DFT results

With optPBE-vdW, we obtain for Ag₃NO₄ (space group P4̄3m, #215) a lowest optical phonon at the zone centre (negative if imaginary) of -28.84 cm⁻¹.
With r²SCAN, we obtain for ZnCdGe₂P₃As (space group P1, #1) a median energy of the optical transitions of 4.021 eV.
Calculations on rock-salt YN (space group Fm-3m) (+1.6% biaxial strain in the (110) plane, other dimensions held) with MACE-MPA-0+D3(BJ) (machine-learned potential) (remark: without LO-TO splitting) yield a highest zone-center phonon frequency of 198 cm⁻¹.
With BEEF-vdW, we obtain for NbSe₂ (space group P6₃mc, #186) (ε = +1% along [112̄0], all other strain components zero) a density of states within about 0.4 eV of the Fermi level of 0.752 states/eV per atom.
With r²SCAN, we obtain for In₃Ga₄AlP₈ (space group Pm, #6) (sheared by +4.5% between the [100] and [010] axes) a computed band gap of 1.35 eV.
Calculations on CaGa2Se2Te2 (space group Cccm) with PET-OMAD-S (machine-learned potential) yield a lowest optical phonon at the zone centre (negative if imaginary) of 37.60 cm⁻¹.
With GGA-PBEsol, we obtain for Ir₄Ni₃Ag (space group P4̄m2, #115) a volume of 13.1 Å³ per atom.
Calculations on 2H-NbS₂ (space group P6₃/mmc, #194) with r2SCAN+D3(BJ) yield a density of 4.436 g/cm³, a mean distance to the nearest neighbour of 2.472 Å, a lattice constant a of 3.334 Å, a lattice constant c of 12.21 Å and a shortest distance from Nb to another atom of 2.472 Å. As measured, NbS2 (P63/mmc) has a density of 4.41 g/cm³ (hexagonal) and a = 3.33, c = 11.95 Å (X-ray diffraction).
With PET-OMat-S (machine-learned potential), we obtain for LaMnAl₄ (space group Pmma, #51) a lowest optical phonon at the zone centre (negative if imaginary) of 94.87 cm⁻¹.
With SOGGA, we obtain for VMoMnGe (space group F4̄3m, #216) (remark: not the ground state) an elastic constant C12 of 179.8 GPa, an elastic constant C44 of 94.61 GPa, a largest spin moment on one atom of 0.676 μB, a Poisson's ratio (Hill average) of 0.351, a longitudinal speed of sound in a polycrystal of 5.848 km/s and a transverse speed of sound in a polycrystal of 2.803 km/s.
With N12, we obtain for C₂H₈IN (space group C2/m, #12) (remark: doubtful) a hole mass (harmonic mean over directions) of 1.904 m_e.
With GGA-PBEsol, we obtain for BaAuF₅ (space group P1̄, #2) a formation energy of -2.27 eV per atom.
With r2SCAN+rVV10, we obtain for GeClI (space group Pnma) a computed band gap of 2.73 eV.
Calculations on KNp₂Te₆ (space group Immm, #71) (biaxial ε∥ = +2%, (001) plane) with HSE yield a computed band gap of 0.00 eV.
With GGA-PBEsol, we obtain for La2Au2Cu (space group C2/m) a volume of 23.4 Å³ per atom.
Calculations on Ta₂VMn₃ (space group P6₃/mmc, #194) with GGA-PBEsol yield a volume of 13.3 Å³ per atom.
Calculations on Co₃Ni₃Pd₂ (space group Pmmm, #47) with GGA-PBEsol yield a density of 10.14 g/cm³, a mean distance to the nearest neighbour of 2.518 Å, a lattice constant a of 3.570 Å, a lattice constant b of 3.640 Å, a lattice constant c of 7.126 Å and a mean distance from the Pd site to its 12 nearest neighbours of 2.539 Å.
Calculations on C₂H₃N (space group P2₁/c, #14) (at 1.5 GPa) with r2SCAN+D3(BJ) yield a mean electron effective mass of 1.67 electron masses.
With DD-RSH-CAM, we obtain for C4Cl3CoO4Ge (space group R3) (at 2 GPa) a computed smallest direct gap of 6.907 eV.
Calculations on VWZr2C4 (space group R-3m) (on the lattice of VWTi2C4) with PBEsol+DMFT yield a computed band gap of 0.00 eV.
With HSE12s, we obtain for CdSiP₂ (space group I4̄2d, #122) a computed smallest direct gap of 1.973 eV. When it is measured, the smallest direct gap is 2.75 eV (chalcopyrite, 300 K, A, B, C transitions unresolved, electroreflectance).
Calculations on CeMnCuGe₂ (space group I4̄m2, #119) with r2SCAN+SOC yield a net magnetic moment of 0.93 μB per atom.
Calculations on Zr3Mo5 (space group Im-3m) with GGA-PBEsol yield a density of states within about 0.2 eV of the Fermi level of 1.202 states/eV per atom, a shear modulus (Hill average) of 36.43 GPa, a Young's modulus (Hill average) of 102.7 GPa, an elastic constant C11 of 277.7 GPa, an elastic constant C12 of 144.0 GPa and an elastic constant C44 of 23.68 GPa.
With PBEsol+SOC, we obtain for NpCuAsO (space group P4/nmm, #129) a density of states within about 0.2 eV of the Fermi level of 1.364 states/eV per atom, a largest spin moment on one atom of 2.864 μB and a largest orbital moment on one atom, in size of 2.393 μB.
Calculations on Mn2FeSn (space group P4/mmm) with r²SCAN yield a net magnetic moment of 2.50 μB per atom. Measurements on Mn2FeSn (alloy, P63/mmc) find a saturation moment per atom of 1.045 μB (5 K, neutron powder diffraction).
Calculations on Sc3Ni2Cu (space group P-3m1) with MACE-MPA-0 (machine-learned potential) yield a formation energy of -0.43 eV per atom.
With HSE, we obtain for Hf2Sn (space group I4/mmm) a bulk modulus of 119 GPa.
With rVV10, we obtain for C26H12S8 (space group P-1) a computed band gap of 1.41 eV.
Calculations on TaSiC₂ (space group P4̄m2, #115) with PET-MAD-S 1.6 (machine-learned potential) yield a volume of 12.2 Å³ per atom.
With PBEsol+DMFT, we obtain for Ir₄Pt₆Ni₂CuAu₃ (space group P1, #1) a largest lasting moment of a d shell in the paramagnet of 0.210 μB, a largest instantaneous moment of a d shell of 1.053 μB and a mass enhancement of the quasiparticles of 1.130.
Calculations on rhombohedral BiFeO₃ (space group R3c, #161) (sheared by +2.25% between the [11̄00] and [0001] axes) with r²SCAN yield a mean distance to the nearest neighbour of 2.009 Å, a shortest distance from Fe to its first shell of neighbours of 1.942 Å and a longest distance from Fe to its first shell of neighbours of 2.159 Å.
With HSE12s, we obtain for MoOs3 (space group Pmmn) (+1.5% biaxial strain in the (100) plane) a volume of 14.3 Å³ per atom.